## Bi5SbSe4Te5 [No. 8]
HSE06@PBE results
calculated lowest direct band-gap energy E_dir: 0.354 eV

## ZrO2 [P42/nmc]
PBE0 results
calculated lowest direct band-gap energy E_dir: 6.520 eV
measured: ZrO2 (tetragonal, P42/nmc): smallest direct gap = 5.87 eV (film, nanostructure, 5 nm layers in Al2O3 nanolaminate, Al2O3 absorption subtracted, optical transmission and reflection)

## PbSi4C5 [P3m1]
PBE0 results
calculated lowest direct band-gap energy E_dir: 2.578 eV

## HfSnO4 [No. 164], -2% biaxial strain parallel to (0001)
PBE+D3(BJ) results
calculated lowest direct band-gap energy E_dir: 2.728 eV

## InGaN2 [No. 156]
DFT-PBEsol results
remark: doubtful: the gap is so narrow that the bands may be crossed or inverted
calculated lowest direct band-gap energy E_dir: 0.081 eV
measured: In0.5Ga0.5N (alloy, wurtzite, P63mc): band gap = 1.75 eV (film, 295 K, optical absorption)

## ReSTe [No. 216]
DFT-PBE results
remark: doubtful: the gap is so narrow that the bands may be crossed or inverted
calculated lowest direct band-gap energy E_dir: 0.684 eV

## InGaAl2O6 [No. 146], P = 5 GPa
GW (G0W0@PBE) results
calculated lowest direct band-gap energy E_dir: 5.624 eV

## GeSi2C3 [No. 156], lattice parameters set to SnSi2C3 values
DFT-PBE results
calculated lowest direct band-gap energy E_dir: 3.203 eV

## WSe2 [No. 194], lattice parameters set to WS2 values
rev-vdW-DF2 results
calculated lowest direct band-gap energy E_dir: 1.377 eV
measured: unstrained WSe2 (P63/mmc): smallest direct gap = 1.62 eV (spectroscopic ellipsometry)

## LiH [Fm-3m], -2% uniaxial strain along [111]
PBE+D3(BJ) results
calculated lowest direct band-gap energy E_dir: 2.888 eV

## Sc3Ga2AlN6 [No. 8]
AM05 results
calculated lowest direct band-gap energy E_dir: 2.446 eV

## Mo4S3Te5 [No. 8], -2.25% uniaxial deformation along [100], cell otherwise fixed
HSE06@PBE results
remark: doubtful
calculated lowest direct band-gap energy E_dir: 0.751 eV

## wurtzite MgO [No. 186], lattice parameters set to ZnO values
GW (G0W0@PBE) results
calculated lowest direct band-gap energy E_dir: 5.895 eV
measured: unstrained MgO (rock-salt, Fm-3m): band gap = 7.8 eV (approximate)

## Ge8SSe3Te4 [Pm], +1.6% uniaxial strain along [010]
rev-vdW-DF2 results
calculated lowest direct band-gap energy E_dir: 0.437 eV

## WS3 [No. 130]
PBE0@PBE results
calculated lowest direct band-gap energy E_dir: 2.034 eV

## Pb2TiSnO6 [No. 123]
DFT (LDA) results
calculated lowest direct band-gap energy E_dir: 2.139 eV

## SrBaHf2O6 [P4/mmm], on the lattice of SrPbHf2O6
LAK results
calculated lowest direct band-gap energy E_dir: 4.804 eV

## γ-GaSe, +2% biaxial strain parallel to (0001)
HSEsol results
calculated lowest direct band-gap energy E_dir: 1.009 eV
measured: unstrained GaSe (R3m): band gap = 2.01 eV (295 K, photoluminescence peak)

## 3C-SiC [No. 216]
hybrid DFT (HSE06) results
calculated lowest direct band-gap energy E_dir: 5.744 eV
measured: smallest direct gap = 6.0 eV (cubic, 300 K)

## KI [Fm-3m]
GW (G0W0@PBE) results
calculated lowest direct band-gap energy E_dir: 5.987 eV
measured: band gap = 6.2 eV (rocksalt)

## perovskite CsCaCl3, -1.5% biaxial strain parallel to (110)
HSEsol results
calculated lowest direct band-gap energy E_dir: 6.718 eV

## HgCd3S4 [No. 6], P = 4.5 GPa
DFT-PBE results
calculated lowest direct band-gap energy E_dir: 0.846 eV

## HfSiO4 [I41md], on the lattice of GeSiO4
BLYP results
calculated lowest direct band-gap energy E_dir: 3.955 eV

## GeSi7 [No. 12], -0.75% biaxial strain parallel to (010)
DFT (r2SCAN) results
calculated lowest direct band-gap energy E_dir: 0.829 eV

## hexagonal WO3 [No. 191], P = 3 GPa
hybrid DFT (HSE06) results
calculated lowest direct band-gap energy E_dir: 2.518 eV
measured: WO3 (P21/c) at ambient pressure: smallest direct gap = 3.5 eV (direct optical gap, photoelectrochemical)

## InGaTe2 [No. 187]
DFT (LDA) results
remark: doubtful: the gap is so narrow that the bands may be crossed or inverted
calculated lowest direct band-gap energy E_dir: 0.070 eV

## rock-salt SrTe [No. 225], -1.2% [001] uniaxial strain
GW (G0W0@PBE) results
calculated lowest direct band-gap energy E_dir: 3.681 eV
measured: unstrained SrTe (Fm-3m): smallest direct gap = 3.6 eV (optical spectroscopy)

## LiLu4AlSe8 [No. 216], -1.2% biaxial strain parallel to (110)
HSE06@PBE results
calculated lowest direct band-gap energy E_dir: 1.390 eV

## InAl2As2Sb [No. 44]
r²SCAN+D3(BJ) results
calculated lowest direct band-gap energy E_dir: 0.903 eV

## In2TeSe, 2D sheet, in-plane strain: -2%, biaxial
rSCAN results
calculated lowest direct band-gap energy E_dir: 1.471 eV

## Al2O3 [No. 148], -4.5% biaxial strain parallel to (0001)
hybrid DFT (HSE06) results
calculated lowest direct band-gap energy E_dir: 8.290 eV
measured: unstrained Al2O3 (α, R-3c): band gap = 8.8 eV (300 K)

## TiO2 [No. 137], lattice parameters set to ZrO2 values
GW (G0W0@PBE) results
calculated lowest direct band-gap energy E_dir: 3.022 eV
measured: unstrained TiO2 (anatase, I41/amd): smallest direct gap = 3.5 eV